formula & symmetry & system & functional & remark & result & measured \\
\hline
Ge1 O4 Sn1 & Cmmm & - & PBE & - & minimum optical phonon frequency ω_min at the Γ point (imaginary modes negative) 103.8 cm⁻¹ & - \\
Li1 Mg6 Mn1 O8 & P4/mmm & - & HSE06 & - & net magnetic moment μ 0.25 μ_B/atom & - \\
CoNbAl6 & C2/m & - & PET-OMat-S (machine-learned potential) & - & VRH shear modulus G 63.06 GPa; VRH Young's modulus 161.4 GPa & - \\
CdSn3O4 & P3m1 & on the lattice of CdZn3O4 & PBEsol & - & calculated band gap Eg 0.00 eV & - \\
hexagonal La₂O₃ & P3̄m1 & under +2.25% shear between [11̄00] and [112̄0] & PBE0@PBE & - & calculated band gap Eg 6.42 eV & unstrained La2O3 (hexagonal, P-3m1): band gap 5.8 eV \\
Br1 Cl1 K2 & R3̄m & - & GW (G0W0@PBE) & - & calculated lowest direct bandgap 7.203 eV & - \\
C7 Ta6 Zr1 & R3̄m & - & PET-OMat-S (machine-learned potential) & - & minimum optical phonon frequency ω_min at the Γ point (imaginary modes negative) 64.23 cm⁻¹ & - \\
B2 AlNi & Pm-3m & - & WC & - & DOS near EF (about ±0.2 eV) 0.418 states/eV per atom; average Fermi velocity 7.292 10⁵ m/s & - \\
Hf1 O6 Sr2 Ti1 & P4/mmm & +1% strain applied along the [100] axis & r2SCAN & doubtful & directionally averaged hole effective mass (harmonic mean) 1.247 mₑ & - \\
Li2AgAl & F-43m & on the lattice of Li2AgIn & PET-OMAD-S (machine-learned potential) & - & speed of sound (longitudinal, polycrystalline) 3.987 km s⁻¹; shear sound speed (polycrystalline) 2.342 km s⁻¹; Debye temperature ΘD from the average sound velocity 300.3 K & - \\
S3 W1 & P6/mmm & - & PBE & - & theoretical density 4.148 g/cm³; average nearest-neighbor distance ⟨dNN⟩ 2.346 angstrom; unit-cell edge length a 9.110 angstrom; lattice constant c 4.680 angstrom; ⟨dNN⟩ (S site, 2-fold coordination) 2.348 angstrom & - \\
bct C & I4/mmm & - & HSE06 & - & calculated lowest direct bandgap 5.972 eV & C (diamond, Fd-3m): smallest direct gap 7.3 eV (298 K) \\
Bi2 Cu4 Li1 P1 & P4/mmm & - & PBEsol+D3 & - & calculated band gap Eg 0.00 eV & - \\
Li6LaYAs4 & P2/m & - & SevenNet-0+D3(BJ) (machine-learned potential) & - & VRH shear modulus G 33.46 GPa; VRH Young's modulus 85.98 GPa & - \\
Bi2 Ge1 Sb2 Te7 & P3m1 & - & BLYP & doubtful: it includes the strain energy of another functional's geometry & ΔHf -0.08 eV per atom & - \\
B1 In1 N2 & P3m1 & - & PBEsol & doubtful & low-frequency dielectric constant 24.4 & - \\
Lu1 O6 Sc1 Y2 & P3m1 & biaxially strained by +1.5% in the (0001) plane & SevenNet-0 (machine-learned potential) & - & volume per atom 13.1 Å³ per atom & - \\
In3Na5O4 & Pmm2 & - & revPBE & doubtful & DOS near EF (about ±0.4 eV) 0.125 states/eV per atom & - \\
rock-salt HfN & Fm-3m & - & RPBE & - & DOS near EF (about ±0.2 eV) 0.303 states/eV per atom; average Fermi velocity 10.88 10⁵ m/s & - \\
Na4HgSb2 & R-3m & - & PET-OMat-S (machine-learned potential) & - & minimum optical phonon frequency ω_min at the Γ point (imaginary modes negative) 22.54 cm⁻¹ & - \\
TaW2Cr2 & I4/mmm & - & PBE & - & theoretical density 14.60 g/cm³; average nearest-neighbor distance ⟨dNN⟩ 2.651 angstrom; unit-cell edge length a 3.085 angstrom; lattice constant c 15.60 angstrom; ⟨dNN⟩ (Cr site, 8-fold coordination) 2.619 angstrom & - \\
SnGeSe2 & - & sheet, +2.4% biaxial strain in its plane & PBEsol & doubtful & IP 5.01 eV & - \\
fcc Cu & - & 2.5 GPa & PBEsol & - & unit-cell edge length a 3.549 angstrom; theoretical density 9.443 g/cm³; average nearest-neighbor distance ⟨dNN⟩ 2.510 angstrom; minimum distance from Cu to its nearest neighbors 2.510 angstrom; largest Cu–ligand distance in the first coordination shell 2.510 angstrom; volume change -1.434 % & Cu (Fm-3m) at ambient pressure: density 8.93 g/cm³ (wire); Cu (ccp, Fm-3m) at ambient pressure: a = 3.615 Å \\
SrC2N2S2 & C2/c & - & HSE06@PBE & - & calculated band gap Eg 5.01 eV & - \\
Hf3O & R-3c & - & r2SCAN & - & ΔHf -1.46 eV per atom & - \\
Bi1 Ge1 Sb1 Te4 & - & 2D sheet, ΔL/L0 = +2% along the in-plane direction orthogonal to a shortest lattice vector, other dimensions clamped & HSE06 & doubtful & IP 5.56 eV & - \\
Al1 As5 Ga7 P3 & Cm & biaxially strained by +0.8% in the (001) plane & PET-OMAD-S+D3(BJ) (machine-learned potential) & - & elastic strain energy 1.130 meV per atom; ⟨σ∥⟩ (tension positive) 1.040 GPa & - \\
TaNbC2 & P4/mmm & - & PBEsol & - & volume per atom 11.0 Å³ per atom & - \\
α-SnO & - & biaxially strained by +3.6% in the (001) plane & PBE+D3(BJ) & - & unit-cell edge length a 3.975 angstrom; lattice constant c 4.631 angstrom; theoretical density 6.114 g/cm³; average nearest-neighbor distance ⟨dNN⟩ 2.276 angstrom; minimum distance from O to its nearest neighbors 2.276 angstrom; largest O–ligand distance in the first coordination shell 2.276 angstrom & unstrained SnO (romarchite, P4/nmm): a = 3.79, c = 4.83 Å; unstrained SnO (tetragonal, P4/nmm): density 6.446 g/cm³ \\
Se2 Sn1 & - & 2D sheet & WC & - & electron affinity χ 5.30 eV & - \\
Ge1 O8 Si1 Sn2 & C2 & - & PBEsol & - & minimum optical phonon frequency ω_min at the Γ point (imaginary modes negative) 63.54 cm⁻¹ & - \\
cubic SrTiO₃ & - & +0.8% strain applied along the [110] axis & r²SCAN+rVV10 & - & volume per atom 12.0 Å³ per atom & unstrained SrTiO3 (Pm-3m): volume 11.91 Å³/atom (diffraction) \\